DFT results

| Compound | Symmetry | Case | experiment | Method | Remark | Result |
|---|---|---|---|---|---|---|
| La2Zr2O5SeS | I4mm | - | - | r2SCAN | - | ΔH_f -3.4 eV/atom |
| CuGeO₃(10-1) | P2/m | - | - | r²SCAN+U+rVV10 | - | γ_surf 0.3 J m-2 |
| KBaVO₄ (potassium barium vanadium oxide) | Pnma | - | volume 16.99 Å³/atom (diffraction) | PBE0 | - | volume 17 Å³/atom |
| HoSnGe (holmium tin germanide) | Cmcm | - | - | r2SCAN | - | ΔH_f -0.7 eV/atom |
| Ba₃VO₅ (barium vanadium oxide) | P4/mmm | - | - | r²SCAN, with faces that a learned potential relaxed and DFT didn't | - | energy of formation of a 5 nm nanocrystal based on surface slabs optimised with an ML potential instead of DFT -2.809 eV/atom |
| LaSe₂ (lanthanum selenide) | P2₁/c | hydrogen interstitial (Hᵢ) | - | r²SCAN, against HSE06's band edges | - | depth of the donor charge transition level from the CBM 0.19 eV; acceptor energy level E_A measured from the top of the valence band 0.55 eV; ionisation energy of the defect's deepest level with respect to the closer band edge 0.19 eV; formation energy of H_i⁺ at the VBM 1.32 eV |
| Ba₂La₃ZnS₄ (barium lanthanum zinc sulfide) | I4/mmm | - | - | r2SCAN | the magnetic order is undecided | largest local moment 0.19 Bohr magnetons; magnetisation μ_0M 0.04 T; modulus of the electron spin polarization P(E_F) 37 %; E(lowest non-FM order) − E(FM) 2 meV per magnetic atom |
| Si₂P₂H₇ | P-1 | - | - | r2SCAN | - | theoretical E_g^dir 3.61 eV |
| GdBi15Te16Se16 | P1 | - | - | HSE06 | - | theoretical electronic band gap 0.5 eV |
| SnN2 | Pa-3 | - | - | HSE06 | - | theoretical E_g^dir 2.61 eV; theoretical E_g (with SOC) 2.35 eV |
| intermetallic Ti₂Mo₅Bi₂(001) | I4/mmm | - | - | rev-vdW-DF2 | - | work function φ 4.4 eV |
| ThAs₂ (thorium arsenide) | Pnma | - | - | r2SCAN | - | calculated density 8.71 g/cm3; formation energy ΔE_cp relative to the most competing phases -13 meV atom⁻¹; atomisation energy per atom 5.12 eV/atom; density of states at the Fermi level 0.06 per eV per atom |
| intermetallic Zr₄AgHg₃ | I4/mmm | neutral vacancy on the mercury sublattice (V(Hg)), Hg-rich | - | r2SCAN | - | defect formation energy 2.1 eV |
| Bi₂Te₃ (bismuth telluride) | P6₃mc | - | Bi2Te3 (R-3m): formation enthalpy -77.4 kJ/mol (298 K) | r²SCAN+D4 | - | ΔH_f -0.3 eV/atom |
| Dy₄Be₃Al₃As₉ (dysprosium beryllium aluminum arsenide) | P-3m1 | - | - | r2SCAN | - | high-frequency dielectric constant ε_∞ (r2SCAN) 12.17 |
| Ba6Mg19Al4 | I4/mmm | - | - | r2SCAN | the magnetic order is undecided | largest local moment 0.04 Bohr magnetons; magnetisation μ_0M 0.01 T; modulus of the electron spin polarization P(E_F) 1 % |
| BiAl₂Te₄ (bismuth aluminum telluride) | P-4n2 | - | - | HSE06 | - | theoretical electronic band gap 1.3 eV |
| intermetallic Co₃Pt₅ | Cmmm | - | - | r2SCAN | - | largest local moment 2.24 Bohr magnetons; magnetisation μ_0M 0.85 T; modulus of the electron spin polarization P(E_F) 42 %; E(lowest non-FM order) − E(FM) 11 meV per magnetic atom |
| TaMoTe (tantalum molybdenum telluride) | P4/nmm | - | - | optB86b-vdW | - | volume 21 Å³/atom |
| Ru₈Y₇Ca₈Sr₈AsO₄₈ | P1 | - | - | r2SCAN | - | net spin moment 0.0 Bohr magnetons per atom |
| Ba₂AlTaO₆ (barium aluminum tantalum oxide) | P6₃/mmc | - | - | r2SCAN | - | net spin moment 0.0 Bohr magnetons per atom |
| CuReO₄ (copper rhenium oxide) | P2/c | - | - | r2SCAN | - | lowest antisite pair formation energy 4.05 eV |
| LaAg16Ga8Al7Se32 | P-4 | - | - | r2SCAN | - | calculated density 5.29 g/cm3; formation energy ΔE_cp relative to the most competing phases 25 meV atom⁻¹; atomisation energy per atom 3.46 eV/atom |
| KTi₅O₈ (potassium titanium oxide) | Cm | - | - | r2SCAN | - | bulk elastic modulus 105 GPa |